r²SCAN run on Ta3Mo4 [R-3m], (0001) face, thickness t = 6.5 Å finished: density of states within about 0.2 eV of the Fermi level = 1.299 states/eV per atom
r²SCAN run on MoRu [C2] finished: density of states within about 0.2 eV of the Fermi level = 0.919 states/eV per atom
optB88-vdW run on Ag2Cu4Al [R3m], (11-20) surface, 5.5 Å film (remark: doubtful) finished: density of states within about 0.2 eV of the Fermi level = 0.369 states/eV per atom
HSE12s run on SrAu2Ga2Sn [P-3m1], (11-20) face, thickness t = 6.8 Å finished: density of states within about 0.2 eV of the Fermi level = 0.333 states/eV per atom
r2SCAN+SOC run on TaRhAl2 [P4/mmm], (110) face, thickness t = 8.3 Å finished: density of states within about 0.2 eV of the Fermi level = 0.528 states/eV per atom
HSE06 run on Mg4YCu2 [R-3m], (10-11) face, thickness t = 8.1 Å finished: density of states within about 0.2 eV of the Fermi level = 0.470 states/eV per atom
HSE06 run on UPTe [I4/mmm] finished: density of states within about 0.2 eV of the Fermi level = 0.255 states/eV per atom, spin polarisation near the Fermi level = 13.03 %, largest spin moment on one atom = 1.938 μB [experiment: ordered moment = 1.44 μB (for U, at liquid helium temperature, by neutron diffraction)]
PBEsol run on PtGe2, (110) film, about 11 Å thick finished: density of states within about 0.2 eV of the Fermi level = 0.381 states/eV per atom
r²SCAN run on HfZr2NbS8 [C2/m], 2D slab, 2 layers thick finished: density of states within about 0.2 eV of the Fermi level = 0.322 states/eV per atom
r2SCAN+D3(BJ) run on Ta4CN [C2/m], (010) face, thickness t = 7.7 Å finished: density of states within about 0.2 eV of the Fermi level = 0.621 states/eV per atom
PBEsol run on Y2HfN3 [P-3m1] finished: density of states within about 0.2 eV of the Fermi level = 0.180 states/eV per atom, shear modulus (Hill average) = 150.8 GPa, Young's modulus (Hill average) = 363.7 GPa, elastic constant C11 = 399.0 GPa, elastic constant C12 = 102.2 GPa, elastic constant C13 = 114.8 GPa
PBEsol run on Pt6Ga8Si [R-3], (10-11) surface, 11.7 Å film finished: density of states within about 0.2 eV of the Fermi level = 0.304 states/eV per atom
HISS run on CoAgCu4 [P4mm], (110) face, thickness t = 7.3 Å finished: density of states within about 0.2 eV of the Fermi level = 0.286 states/eV per atom, largest spin moment on one atom = 2.306 μB
HSE06 run on La2Sc3 [R-3m], (11-20) face, thickness t = 3.4 Å finished: density of states within about 0.2 eV of the Fermi level = 1.820 states/eV per atom
N12 run on Ni2Zr2Ge3 [Cmcm], (010) surface, 8.5 Å film finished: density of states within about 0.2 eV of the Fermi level = 0.733 states/eV per atom
LDA run on Ru4Rh3 [P63/m], (0001) face, thickness t = 6.4 Å finished: density of states within about 0.2 eV of the Fermi level = 1.674 states/eV per atom